Simulation summary

YTi₂Co [P2₁/m, no. 11]
functional: r²SCAN
ΔHf: -0.06 eV/atom

CoSi [Pnma]
functional: PBEsol+DMFT
maximum long-time d-shell magnetic moment in the paramagnetic phase: 0.182 μB
maximum equal-time d-shell moment: 1.337 μB
mass enhancement m*/m: 1.427

U₂CuNiP₄ [P4̄m2, no. 115], periodic 1/1 multilayer
functional: HSE06
D(E) averaged from about 0.4 eV below to about 0.4 eV above EF: 0.211 states/eV per atom
spin polarisation of the electronic states near the Fermi level: 34.02 %
largest local magnetic moment (spin contribution): 1.792 μB

Rh2AlIn [R-3m], 2 + 2 superlattice
functional: MACE-MPA-0 (machine-learned potential)
incompressibility: 164 GPa

CaYS₂ [P4/mmm, no. 123]
functional: HSE06
D(E) averaged from about 0.4 eV below to about 0.4 eV above EF: 0.244 states/eV per atom

MgY₃Al₂ [P4/mmm, no. 123]
functional: PET-OMat-S (machine-learned potential)
ΔHf: -0.33 eV/atom

Ru₂BC [P6̄m2, no. 187], periodic 3/3 multilayer
functional: MS-PBEl
atomic volume: 9.9 Å³/atom

RuNi [P4/nmm, no. 129]
functional: r2SCAN+rVV10
D(E) averaged from about 0.4 eV below to about 0.4 eV above EF: 1.316 states/eV per atom

ZnSe [P42/mnm]
functional: HSE06
ρ: 4.918 g/cm³
average nearest-neighbor distance: 2.445 Å
unit cell dimension a: 6.940 Å
lattice parameter c: 4.048 Å
mean Zn–neighbor distance (4 nearest neighbors): 2.473 Å
lab value: ZnSe (F-43m): density = 5.2 g/cm³

zinc-blende BAs
functional: PBEsol
energy at which optical absorption first reaches 10 per micrometre: 3.345 eV
reflectivity R(λ = 589 nm): 30.37 %
refractive index at 589 nm: 3.455
imaginary part of the refractive index at 589 nm: 0.000
refractive index at 193 nm: 2.296
imaginary part of the refractive index at 193 nm: 3.272
lab value: refractive index = 3.29 (at 657 nm, Fabry-Perot interference)

rock-salt SnTe [Fm-3m]
functional: PBEsol
atomic volume: 31.1 Å³/atom
lab value: volume = 31.45 Å³/atom (diffraction)

Mo₄IrRhCo₂ [P4/mmm, no. 123], periodic 1/1 multilayer
functional: PET-OMat-S (machine-learned potential)
incompressibility: 255 GPa

PdCuTe₂Se₂ [P2, no. 3], periodic 2/2 multilayer
functional: r²SCAN
ρ: 7.340 g/cm³
average nearest-neighbor distance: 2.548 Å
unit cell dimension a: 5.012 Å
unit-cell parameter b: 7.713 Å
lattice parameter c: 6.834 Å
conventional unit cell angle β: 92.97 °

InTe [P63/mmc]
functional: LDA
D(E) averaged from about 0.4 eV below to about 0.4 eV above EF: 0.331 states/eV per atom

ordered Hf₁.₅Ti₁.₅Au [Pmmm, no. 47], periodic 1/1 multilayer
functional: WC
D(E) averaged from about 0.4 eV below to about 0.4 eV above EF: 0.960 states/eV per atom

PtInSi [P4/nmm, no. 129]
functional: r²SCAN
D(E) averaged from about 0.4 eV below to about 0.4 eV above EF: 0.308 states/eV per atom

TaNb₂WGa₂ [P4mm, no. 99], periodic 2/2 multilayer
functional: r²SCAN
reflectivity R(λ = 589 nm): 52.27 %
refractive index at 589 nm: 3.793
imaginary part of the refractive index at 589 nm: 2.968
refractive index at 193 nm: 1.975
imaginary part of the refractive index at 193 nm: 2.775

TiNbAl₂ [P4/mmm, no. 123], periodic 2/2 multilayer
functional: r²SCAN
D(E) averaged from about 0.4 eV below to about 0.4 eV above EF: 0.637 states/eV per atom
modulus of elasticity (Hill average): 183.2 GPa
stiffness matrix element C11: 273.2 GPa
stiffness matrix element C12: 42.23 GPa
stiffness matrix element C13: 98.96 GPa
stiffness matrix element C33: 199.8 GPa

Sc₆SiGeS₄ [Pmmn, no. 59], periodic 2/2 multilayer
functional: SevenNet-0 (machine-learned potential)
G_VRH: 30.97 GPa
modulus of elasticity (Hill average): 82.63 GPa
Poisson's ratio (Voigt–Reuss–Hill average): 0.334
polycrystalline longitudinal sound velocity: 5.837 km/s
polycrystalline shear wave velocity: 2.913 km/s
Debye temperature (elastic): 365.2 K

Ta3Ni2 [I4/mmm]
functional: PET-OMat-S (machine-learned potential)
ΔHf: -0.17 eV/atom

Ni4In3Sn3 [P2/c], 2 + 2 superlattice
functional: HSE06
ΔHf: -0.19 eV/atom

ZrTiSi₂O₈ [Pmma, no. 51], periodic 2/2 multilayer
functional: HSE06
ρ: 4.354 g/cm³
average nearest-neighbor distance: 1.691 Å
unit cell dimension a: 6.461 Å
unit-cell parameter b: 6.452 Å
lattice parameter c: 5.915 Å
mean Zr–neighbor distance (8 nearest neighbors): 2.171 Å

BaSr3In4P4 [I4mm]
functional: LDA
D(E) averaged from about 0.4 eV below to about 0.4 eV above EF: 0.287 states/eV per atom

Hf3Zr3CN [P3], 1 + 1 superlattice
functional: r²SCAN
ρ: 9.526 g/cm³
average nearest-neighbor distance: 2.254 Å
unit cell dimension a: 5.650 Å
lattice parameter c: 5.266 Å
mean Hf–neighbor distance (2 nearest neighbors): 2.241 Å
mean Zr–neighbor distance (2 nearest neighbors): 2.292 Å

SrMgPd₂Si₂ [P3̄m1, no. 164]
functional: r²SCAN
atomic volume: 19.4 Å³/atom

SrCaMgH₆ [P3m1, no. 156], periodic 1/1 multilayer
functional: LDA
harmonic average of the effective mass of holes over crystal directions: 0.396 m_0

TiNi₅ [Cmmm, no. 65]
functional: r²SCAN
atomic volume: 11.1 Å³/atom

VCrPt₂ [P4/mmm, no. 123], periodic 1/1 multilayer
functional: PBEsol+SOC
D(E) averaged from about 0.4 eV below to about 0.4 eV above EF: 1.051 states/eV per atom
largest local magnetic moment (spin contribution): 0.540 μB
maximum absolute m_orb over all atomic sites: 0.007 μB

Hf₃Zr₃GeBi₂ [P3, no. 143], periodic 2/2 multilayer
functional: GAM
remark: doubtful: it relaxed to a cell whose proportions differ from the given one's by over 8%
D(E) averaged from about 0.4 eV below to about 0.4 eV above EF: 0.745 states/eV per atom

Cs₂MoI₃Br₃ [P3̄m1, no. 164], periodic 2/2 multilayer
functional: PBEsol
D(E) averaged from about 0.4 eV below to about 0.4 eV above EF: 0.423 states/eV per atom
spin polarisation of the electronic states near the Fermi level: 90.08 %
largest local magnetic moment (spin contribution): 1.663 μB

Sr₂Fe₂BiAsN [Cm, no. 8], periodic 1/1 multilayer
functional: PBEsol
remark: not the ground state; doubtful
mean As–neighbor distance (3 nearest neighbors): 2.371 Å
mean Bi–neighbor distance (3 nearest neighbors): 2.597 Å

VSnO₄ [Cmmm, no. 65], periodic 1/1 multilayer
functional: HSE06
total magnetic moment per atom: 0.17 μ_B/atom